Computed values

Compound  Symmetry  Case  expt.  Theory  Remark  Result
cubic Sr2AlAsO6  No. 225  uniaxial strain ∥ [111]: +1%  -  GGA-PBEsol  doubtful  static dielectric constant 18.5
hexagonal AlTiSiN  No. 186  -  -  GGA-PBEsol  -  volume 11.9 Å³/atom
cinnabar-type CdTe  -  uniaxial strain ∥ [1-100]: +0.5%  unstrained CdTe (F-43m): volume 34.01 Å³/atom (diffraction)  Stillinger-Weber (force field)  -  volume 32.6 Å³/atom
rhombohedral V-W-Nb compound V2WNb2  No. 166  -  -  GGA-PBEsol  -  bulk modulus 211 GPa
tetragonal yttrium zirconium phosphide Y2ZrP3  No. 139  -  -  GGA-PBEsol  -  elastic constant C33 272.5 GPa; elastic constant C44 51.63 GPa; Poisson's ratio (Hill average) 0.227; longitudinal speed of sound in a polycrystal 6.457 km/s; transverse speed of sound in a polycrystal 3.837 km/s; elastic Debye temperature 462.8 K
LaNaOSe  P4/nmm  -  -  optB88-vdW  -  lowest optical phonon at the zone centre (negative if imaginary) 71.65 cm⁻¹
trigonal Ca-Eu-Sn compound Ca3EuSn8  No. 164  -  -  PET-OMat-S (machine-learned potential)  -  shear modulus (Hill average) 14.55 GPa; Young's modulus (Hill average) 38.41 GPa; elastic constant C11 63.77 GPa; elastic constant C12 29.24 GPa; elastic constant C13 27.78 GPa; elastic constant C33 36.65 GPa
orthorhombic B3P2Sb  No. 44  -  -  GGA-PBEsol  without LO-TO splitting  highest zone-center phonon frequency 791 cm-1
HfNi6Sn  P4/mmm  -  -  optB88-vdW  -  density of states within about 0.2 eV of the Fermi level 0.379 states/eV per atom
NbO  Pm-3m  +1% uniaxial strain along [111]  unstrained NbO (Pm-3m): resistivity 21 μΩ cm (295 K)  r²SCAN  -  phonon-limited resistivity at 300 K 18.9 μΩ cm
tetragonal Ca3BeN2O  No. 123  -  -  HSE  -  calculated band gap 2.30 eV
trigonal rubidium scandium manganese chloride RbScMnCl6  No. 149  -  -  TASK  -  largest spin moment on one atom 4.638 μB
zinc-blende ZnO  -  -  band gap 3.27 eV (zinc blende)  r²SCAN  -  calculated smallest direct gap 1.117 eV
tetragonal barium cobalt carbide BaCo2C2  No. 139  -  -  r²SCAN  -  volume 13.3 Å³/atom
zinc-blende SiGe  -  ε_biax = -1.2% in the (110) plane  -  GFN1-xTB (tight binding)  -  lowest optical phonon at the zone centre (negative if imaginary) 336.7 cm⁻¹
monoclinic magnesium beryllium oxide MgBe3O4  No. 8  -  -  GGA-PBEsol  -  mean electron effective mass 0.48 m_e
tetragonal potassium zinc antimonide KZnSb  No. 129  -  -  LDA  -  formation energy -0.38 eV/atom
monoclinic Ag2B2S3Se  No. 5  -  -  MGGAC  -  hole mass (harmonic mean over directions) 1.081 m_e
Li2AlIrO4  P2/m  -  -  PET-OMat-S (machine-learned potential)  -  shear modulus (Hill average) 66.51 GPa; Young's modulus (Hill average) 169.4 GPa; Poisson's ratio (Hill average) 0.273; longitudinal speed of sound in a polycrystal 5.630 km/s; transverse speed of sound in a polycrystal 3.145 km/s; elastic Debye temperature 498.0 K
monoclinic titanium nitride Ti3N4  No. 12  -  -  HSE  -  calculated smallest direct gap 1.292 eV
orthorhombic tungsten zirconium titanium nitride WZrTi2N4  No. 25  -  -  SCAN  -  density of states within about 0.2 eV of the Fermi level 0.456 states/eV per atom
monoclinic magnesium vanadium oxide Mg2V2O7  No. 12  -  -  GGA-PBEsol  -  hole mass (harmonic mean over directions) 2.033 m_e; shear modulus (Hill average) 43.31 GPa; Young's modulus (Hill average) 115.0 GPa; Poisson's ratio (Hill average) 0.327; longitudinal speed of sound in a polycrystal 7.162 km/s
rhombohedral Y2SeS  No. 160  -  -  HSE  -  calculated band gap 0.00 eV
tetragonal Ta-Ru-Cu compound TaRuCu2  No. 139  -  -  HSE  doubtful: it includes the strain energy of another functional's geometry  formation energy -0.12 eV/atom